Calculations on Y5AsSb4 (I4/mmm, no. 139) with DFT (r2SCAN) yield a near-Fermi-level density of states (DOS, window half-width ≈ 0.2 eV) of 0.090 states/eV per atom. With HSE06+D3(BJ), we obtain for a sheet of NbWS2Se2 (C2/m) (2 layers) a near-Fermi-level density of states (DOS, window half-width ≈ 0.2 eV) of 0.343 states/eV per atom. With DFT (PBEsol), we obtain for the (11-20) surface of HfZrN (hafnium zirconium nitride) (P3m1, no. 156) (14.5 Å thick) a near-Fermi-level density of states (DOS, window half-width ≈ 0.2 eV) of 0.791 states/eV per atom. With hybrid DFT (HSE06), we obtain for an intermetallic V10Co(110) slab (C2/m, no. 12) (7.7 Å thick) a near-Fermi-level density of states (DOS, window half-width ≈ 0.2 eV) of 0.607 states/eV per atom. With DFT (PBEsol), we obtain for the (110) surface of Ba5Zn4Ga (P4/mmm) (8.5 Å film) (remark: doubtful) a near-Fermi-level density of states (DOS, window half-width ≈ 0.2 eV) of 0.863 states/eV per atom. Calculations on the (10-11) surface of Cu2Sb3 (copper antimonide) (R-3c, no. 167) (5.6 Å thick) with hybrid DFT (HSE06) (remark: doubtful) yield a near-Fermi-level density of states (DOS, window half-width ≈ 0.2 eV) of 0.168 states/eV per atom. Measurements on U2Pd2Sn (P4/mbm) find an ordered moment of 2 μB (for U, 10 K, neutron diffraction). With DFT (r2SCAN), we obtain for U2Pd2Sn (P4/mbm) a near-Fermi-level density of states (DOS, window half-width ≈ 0.2 eV) of 1.129 states/eV per atom, a spin polarization near E_F of 42.57 % and a maximum local spin moment of 2.375 μB. With HISS, we obtain for NbMo4 (Fmmm) a near-Fermi-level density of states (DOS, window half-width ≈ 0.2 eV) of 0.389 states/eV per atom. Calculations on an intermetallic ScZnIn(10-10) slab (P-62m, no. 189) (19.7 Å thick) with MS1 yield a near-Fermi-level density of states (DOS, window half-width ≈ 0.2 eV) of 0.678 states/eV per atom. Calculations on the (10-11) surface of LaY4Al2 (R-3m) (13.5 Å film) with HSE12s yield a near-Fermi-level density of states (DOS, window half-width ≈ 0.2 eV) of 1.058 states/eV per atom. Calculations on the (001) surface of ScMnGe (P4/nmm) (20.2 Å film) with DFT (r2SCAN) yield a near-Fermi-level density of states (DOS, window half-width ≈ 0.2 eV) of 0.414 states/eV per atom, a spin polarization near E_F of -55.39 % and a maximum local spin moment of 3.903 μB. With DFT (LDA), we obtain for the (11-20) surface of AgMnSe2 (silver manganese selenide) (R3m, no. 160) (5.5 Å thick) (remark: not the ground state) a near-Fermi-level density of states (DOS, window half-width ≈ 0.2 eV) of 0.545 states/eV per atom, a spin polarization near E_F of 4.05 % and a maximum local spin moment of 3.759 μB.